We ran PET-OMat-S (machine-learned potential) on hexagonal close-packed aluminium and found that its cell volume per atom is 16.5 Å³/atom. Measurements on Al (Fm-3m) find a volume of 16.41 Å³/atom (diffraction).
We ran DFT-PBEsol on zincblende zinc monoxide (under 2 GPa) and found that its cell volume per atom is 11.7 Å³/atom. In the lab, ZnO (P63mc) at ambient pressure shows a volume of 11.80 Å³/atom (diffraction).
When Ca3AsCl3 (Pm-3m, cubic) is calculated with PET-MAD-S 1.6 (machine-learned potential), the cell volume per atom is 27.1 Å³/atom.
When NiRhAl2 (P4/mmm, tetragonal) is calculated with MACE-MPA-0 (machine-learned potential), the cell volume per atom is 12.9 Å³/atom.
We ran AM05 on 3R-silver indium oxide (biaxial ε_∥ = +3.6%, (0001) plane) and found that its cell volume per atom is 15.8 Å³/atom. Measurements on unstrained AgInO2 (R-3m) find a volume of 14.63 Å³/atom (diffraction).
We ran PET-OMat-S (machine-learned potential) on Mo3Al (Pm-3m, cubic) and found that its cell volume per atom is 15.5 Å³/atom.
We ran PET-OMat-S (machine-learned potential) on NaCl-type yttrium monoarsenide and found that its cell volume per atom is 24.8 Å³/atom. Experimentally, YAs (Fm-3m) has a volume of 24.21 Å³/atom (diffraction).
When InAlN2 (P3m1, trigonal) (biaxial ε_∥ = -2.4%, (10-10) plane) is calculated with DFT-PBE, the cell volume per atom is 13.0 Å³/atom.
We ran DFT-PBEsol on antifluorite dipotassium selenide (Fm-3m, cubic) (under 1 GPa) and found that its cell volume per atom is 34.8 Å³/atom. Experiment gives K2Se (Fm-3m) at ambient pressure a volume of 37.69 Å³/atom (diffraction).
We ran DFT-PBE on wurtzite aluminium nitride (biaxial ε_∥ = +1.5%, (0001) plane) and found that its cell volume per atom is 10.9 Å³/atom. In experiments on unstrained AlN (P63mc), the volume is 10.43 Å³/atom (diffraction).
We ran DFT-PBE on zincblende indium monophosphide and found that its cell volume per atom is 26.3 Å³/atom. Experiment gives InP (F-43m) a volume of 25.41 Å³/atom (diffraction).
When zincblende zinc monoselenide (F-43m, cubic) (biaxial ε_∥ = +1%, (111) plane) is calculated with Stillinger-Weber (force field), the cell volume per atom is 23.0 Å³/atom. Measurements on unstrained ZnSe (F-43m) find a volume of 22.76 Å³/atom (diffraction).
When TaHfC2 (P4/mmm, tetragonal) is calculated with PET-MAD-S 1.6 (machine-learned potential), the cell volume per atom is 11.7 Å³/atom.
When fluorite-type PtGa2 is calculated with DFT-PBEsol, the cell volume per atom is 17.3 Å³/atom. In experiments on it, the volume is 17.21 Å³/atom (diffraction).
When CsCl-type YRh is calculated with DFT-r2SCAN, the cell volume per atom is 19.9 Å³/atom. Experimentally, it has a volume of 19.77 Å³/atom (diffraction).
When Li7Mg (P-6m2, hexagonal) is calculated with DFT-PBEsol, the cell volume per atom is 20.0 Å³/atom.
When PdF3 (R-3c) is calculated with PET-OMat-S (machine-learned potential), the cell volume per atom is 13.8 Å³/atom. Experimentally, it has a volume of 12.78 Å³/atom (diffraction).
We ran PET-MAD-S 1.6 (machine-learned potential) on Cu2PdH2 (I4/mmm, tetragonal) and found that its cell volume per atom is 8.7 Å³/atom.
We ran DFT-PBE on 4H-zinc monosulfide (input structure in space group P63mc) and found that its cell volume per atom is 20.2 Å³/atom. In the lab, it shows a volume of 19.81 Å³/atom (4-layer polytype, diffraction).
We ran DFT-PBEsol on L12 scandium trialuminide (Pm-3m, cubic) (biaxial ε_∥ = +2.4%, (111) plane) and found that its cell volume per atom is 17.5 Å³/atom.
We ran DFT-PBEsol on Ti2CS (P63/mmc, hexagonal) (biaxial ε_∥ = +1%, (0001) plane) and found that its cell volume per atom is 12.3 Å³/atom. As measured, unstrained Ti2CS (P63/mmc) has a volume of 12.49 Å³/atom (diffraction).
When Li3Au (Fm-3m, cubic) is calculated with DFT-PBE, the cell volume per atom is 15.8 Å³/atom. As measured, it has a volume of 15.64 Å³/atom (diffraction).
We ran PET-OMat-S (machine-learned potential) on MgZnO2 (R3m, rhombohedral) ([11-20] axis strained uniaxially by +1.5%) and found that its cell volume per atom is 12.4 Å³/atom.
We ran PET-OMat-S (machine-learned potential) on bct elemental tin (I4/mmm, tetragonal) and found that its cell volume per atom is 27.8 Å³/atom. In experiments on Sn (I4/mmm), the volume is 29.51 Å³/atom (diffraction).